Compound  Space group  System  Method  Remark  Maximum zone-center phonon frequency (no LO-TO splitting) [cm-1]  experiment
monoclinic TiCr<sub>5</sub>  C2/m  -  PET-OMat-S (machine-learned potential)  without LO-TO splitting  346  -
monoclinic TiVS<sub>4</sub>  P2/m  keeping the HfVS<sub>4</sub> lattice  r²SCAN+D3(BJ)  without LO-TO splitting  350  -
tetragonal Fe<sub>2</sub>CoGe  P4/mmm  -0.5% (100) biaxial strain  r2SCAN meta-GGA  without LO-TO splitting  281  -
A15 V<sub>3</sub>Au  -  -2.4% (001) biaxial strain  MACE-MPA-0 (machine-learned potential)  without LO-TO splitting  233  -
tetragonal CaCdF<sub>4</sub>  I4<sub>1</sub>/amd  -  WC  without LO-TO splitting  393  -
cubic La<sub>6</sub>LuScO<sub>2</sub>  Fm-3m  -1% (001) biaxial strain  r2SCAN meta-GGA  without LO-TO splitting  325  -
monoclinic Cu<sub>5</sub>Ge  C2/m  -  PET-OMat-S (machine-learned potential)  without LO-TO splitting  218  -
Li5Pd  P-62m  -  DFT (PBEsol)  without LO-TO splitting  428  -
monoclinic Mg<sub>4</sub>VPAs<sub>6</sub>  Cm  -  r2SCAN meta-GGA  without LO-TO splitting  389  -
rhombohedral BaPbTe<sub>2</sub>  R-3m  -  PET-OMAD-S (machine-learned potential)  without LO-TO splitting  103  -
tetragonal Fr<sub>2</sub>MoOBr<sub>5</sub>  I4mm  -  r2SCAN meta-GGA  without LO-TO splitting  979  -
monoclinic carbon dioxide  C2  -2% (001) biaxial strain  DFT (PBEsol)  without LO-TO splitting  1316  CO2 (alpha-CO2 (cubic), Pa-3): highest zone-centre phonon = 2344 cm⁻¹ (film, 65 K, infrared transmission spectroscopy)
tetragonal AuGaSiSe<sub>4</sub>  I-4  -  r2SCAN meta-GGA  without LO-TO splitting  411  -
zincblende beryllium selenide  F-43m  -  r²SCAN+D4  without LO-TO splitting  504  BeSe (F-43m): highest zone-centre phonon = 501 cm⁻¹ (film, Raman scattering)
rhombohedral BiPSe<sub>3</sub>  R3m  P = 3 GPa  PET-OMat-S+D3(BJ) (machine-learned potential)  without LO-TO splitting  317  -
tetragonal K<sub>2</sub>CdSiTe<sub>4</sub>  I-42m  +2.4% shear deformation between [110] and [001]  DFT (PBEsol)  without LO-TO splitting  335  -
orthorhombic distrontium cuprate  Immm  uniaxial strain ε = -2% along [001]  HSE06 hybrid DFT  without LO-TO splitting  521  -
Zr3PtNi2Zn3  P-62m  -  PET-OMat-S (machine-learned potential)  without LO-TO splitting  236  -
tetragonal CdPdAu<sub>6</sub>  I4/mmm  P = 4 GPa  DFT (PBEsol)  without LO-TO splitting  174  -
RbInSe  Cmcm  -  DFT (PBEsol)  without LO-TO splitting  180  -
monoclinic BaSr<sub>5</sub>SSe<sub>3</sub>Te<sub>2</sub>  Cm  uniaxial strain ε = -1.6% along [100]  r2SCAN meta-GGA  without LO-TO splitting  191  -
CuNiGe4  R-3m  -  DFT (PBEsol)  without LO-TO splitting  209  -
monoclinic CdZn<sub>3</sub>W<sub>4</sub>O<sub>16</sub>  P2  -1% (100) biaxial strain  DFT (PBEsol)  without LO-TO splitting  883  -
CuInSe2  P-4m2  +1.5% biaxial strain in the (001) plane  r2SCAN meta-GGA  without LO-TO splitting  202  unstrained CuInSe2 (I-42d): highest zone-centre phonon = 212 cm⁻¹ (unpolarised far-infrared reflectivity)